Computed values

Si6C4SnGe [Cm]
functional: r²SCAN
volume per atom: 14.9 Å3/atom

Rh2In3 [P-3m1], -0.8% uniaxial strain along [0001]
functional: LDA
volume per atom: 18.4 Å3/atom

Sn3PtS4Se2Te2 [P1]
functional: rVV10
volume per atom: 25.6 Å3/atom

hexagonal MgMoN2 [P6_3mc, No. 186]
functional: HSE
volume per atom: 10.6 Å3/atom
expt.: MgMoN2 (P63/mmc): volume = 9.68 Å³/atom (298 K, diffraction)

orthorhombic AgAsO4Sr [Cmcm, No. 63]
functional: vdW-DF-cx
volume per atom: 15.3 Å3/atom

orthorhombic B2NP [Pmn2_1, No. 31]
functional: PET-OMat-S (machine-learned potential)
volume per atom: 8.7 Å3/atom

hexagonal NbNiRh [P6_3/mmc, No. 194]
functional: HSE
volume per atom: 13.7 Å3/atom

Al3B2Sb5 [R3m]
functional: GGA-PBEsol
volume per atom: 24.6 Å3/atom

tetragonal Al2Fe2InMn [I4/mmm, No. 139]
functional: GGA-PBEsol
volume per atom: 13.2 Å3/atom

CdSn3 [I4/mmm]
functional: HSE
volume per atom: 26.3 Å3/atom

rhombohedral MgRh5 [R32, No. 155], at 12 GPa
functional: SCAN+rVV10
volume per atom: 13.1 Å3/atom

2H-aluminum monophosphide, at 3 GPa
functional: GGA-PBEsol
volume per atom: 19.8 Å3/atom